Computed values

1. ZrGeO4 (space group Cmmm): r2SCAN meta-GGA average volume per atom 11.1 Å³/atom [experiment: ZrGeO4 (I41/a): volume = 10.41 Å³/atom (diffraction)]
2. ordered ZnSe0.5S0.5 (space group P-4m2), temperature: 300, grain: 20: r2SCAN meta-GGA phonon thermal conductivity along the c axis at 300 K from r2SCAN Boltzmann transport calculations 17.03 W/(m K)
3. zinc-blende indium arsenide (space group F-43m): HSEsol, of the electrons alone, at long wavelengths optical birefringence 0.000, refractive index 3.477 [experiment: refractive index = 3.44 (zincblende)]
4. CaCl2-type calcium bromide: the Bethe-Salpeter equation (on r2SCAN's bands) lowest singlet exciton binding energy from the Bethe–Salpeter equation 0.985 eV, first bright exciton energy above S_1 79 meV, splitting between the lowest singlet and the first non-dark singlet 79 meV, total oscillator strength f_tot of the first bright exciton 0.15 per nm³, oscillator strength of the first bright exciton along its strongest polarization direction 0.4 per nm³, singlet–triplet energy gap ΔE_ST 44.9 meV
5. In11S16 (space group R-3m): anisotropic Eliashberg theory in r2SCAN anisotropic Eliashberg T_c (r2SCAN) 1.0 K
6. ScBi (space group P63/mmc): r2SCAN meta-GGA ρ_ph(300 K) along the best-conducting direction (r2SCAN) 21.76 uOhm cm, maximum-to-minimum directional resistivity ratio from the r²SCAN functional 1.39, ρ_ph(77 K) from Ziman's resistivity formula 3.55 uOhm cm, r2SCAN phonon-limited TCR at 300 K 0.364 % per K, Drude relaxation time at 300 K (r2SCAN) 42.2 fs, unscreened plasma frequency ω_p from the r²SCAN functional 2.20 eV
7. CoMoN3 (space group R-3): r2SCAN+rVV10 shear modulus of elasticity 127 GPa, elastic modulus 327 GPa
8. Li3MgPt4Te4 (space group P-43m): r2SCAN+rVV10 formation enthalpy -0.68 eV per atom
9. BaSrGaTaO6 (space group F-43m), (100) surface: r2SCAN meta-GGA surface energy γ 1.26 J m⁻²
10. (BF3)(PF3) (space group P212121), (001) surface plane: r2SCAN+rVV10 (remark: perhaps lowered by a distortion) surface energy γ 0.09 J m⁻²
11. CsSbAs (space group C2/m): r2SCAN+rVV10 bulk modulus 22 GPa
12. Y2ZnAlSiAsO2 (space group R3m): r2SCAN+rVV10 volumetric mass density 4.86 g/cm^3, E_hull (compound itself excluded from the hull) 220 meV/atom, E_coh per atom 5.37 eV per atom